## YSc₂N₃(100) surface (Pmmn, orthorhombic), 4.9 Å thick layer
r2SCAN meta-GGA results
work function: 2.97 eV

## ScPtAgZn, slab model of the (110) surface, ~9 Å thick, outermost Ag replaced by Au
DFT (PBEsol) results
work function: 4.30 eV

## MgCeCu₂(101̄0) surface (P6₃/mmc, hexagonal), 3.9 Å thick layer
r2SCAN meta-GGA results
work function: 2.71 eV

## PdNi₂P(010) surface (Cmcm, orthorhombic), 8.3 Å thick layer
MVS results
work function: 4.60 eV

## Ti₃AlO(110) surface (Cmcm, orthorhombic), 11.6 Å thick layer
DFT-LDA results
work function: 3.68 eV

## Ti₂V₄W₃(101̄1) surface (P3̄m1, trigonal), 10.2 Å thick layer
HSEsol results
remark: doubtful
work function: 3.73 eV

## SrPd₂ZnAl(100) surface (I4̄m2, tetragonal), 4.2 Å thick layer
DFT (PBEsol) results
work function: 3.53 eV

## WRh₂(001) surface (I4₁/amd, tetragonal), 11.5 Å thick layer
HSE06 hybrid DFT results
work function: 4.99 eV

## V₈Mo₄Cr(100) surface (C2/m, monoclinic), 8.5 Å thick layer
r²SCAN+rVV10 results
work function: 3.97 eV

## Ti2VPd8 (C2/m), (100) surface, 13.1 Å film
OFR2 results
work function: 3.64 eV

## Hf₃SnSe₆Te₂, substitutional Br impurity at the Te site (Br_Te) (next to 3 Hf) in a sheet, on 1 of 6 sublattice sites
r2SCAN meta-GGA results
remark: doubtful
work function: 5.38 eV

## Bi2CuO4 (I4/mmm), (100) surface, 7.8 Å film
r2SCAN meta-GGA results
work function: 5.07 eV
experiment: Bi2CuO4 (P4/ncc): work function 5.79 eV (film, UPS secondary-electron cutoff)

## Ti₂FeIr(110) surface (P4/mmm, tetragonal), 6.3 Å thick layer
DFT (PBEsol) results
work function: 4.59 eV

## Mg₄ZnIn₅(101) surface (P4/mmm, tetragonal), 6.3 Å thick layer
DFT (PBEsol) results
work function: 3.98 eV

## La₃B₄(100) surface (Immm, orthorhombic), 4.8 Å thick layer
HSE06 hybrid DFT results
work function: 2.46 eV

## TiHfTaSe₆ (Cm, monoclinic), 2D slab, 1 layer thick
rVV10 results
work function: 5.13 eV